BiCuOSe [P4/nmm] by r2SCANh -> calculated band gap Eg 1.12 eV [experimental value: band gap 0.8 eV (ZrSiCuAs type, approximate)]
Ba₄Ge₃S₉Cl₂ [P6₃, no. 173], using the r2SCAN-rVV10 relaxed structure by r2SCANh -> calculated band gap Eg 3.73 eV [experimental value: band gap 2.91 eV (hexagonal)]
Ba₃Cr₂O₈ [R-3m, no. 166] by PBE0 -> calculated band gap Eg 2.97 eV
orthorhombic LaScO3 [Pnma] by HSE06+D3 -> calculated band gap Eg 5.91 eV [experimental value: band gap 6.0 eV (onset of optical conductivity)]